Benchmark for La3GaI3 (I4132)

Volume
- measured: 36.29 Å³/atom (293 K, diffraction)
- calculated, r2SCAN+rVV10: 36.67 Å³/atom